* CuScS2 [I-42d]: MACE-MPA-0 (machine-learned potential) volume per atom 21.5 Å³ per atom; vs experiment: CuScS2 (P3m1): volume 18.40 Å³/atom (diffraction)
* ordered Cd0.5Hg0.5O [P21/c], SL with (m, n) = (2, 2): LDA (remark: doubtful: the gap is so narrow that the bands may be crossed or inverted) computed VBM–CBM gap 0.14 eV
* lutetium oxybromide, free-standing 2D crystal, 2L, parallel, top-layer Br over bottom-layer O: r2SCAN+D3(BJ) electron affinity χ 3.20 eV
* Ti3Ag [Pm-3n]: BEEF-vdW volume per atom 17.1 Å³ per atom; vs experiment: Ti3Ag (P4/mmm): volume 17.31 Å³/atom (diffraction)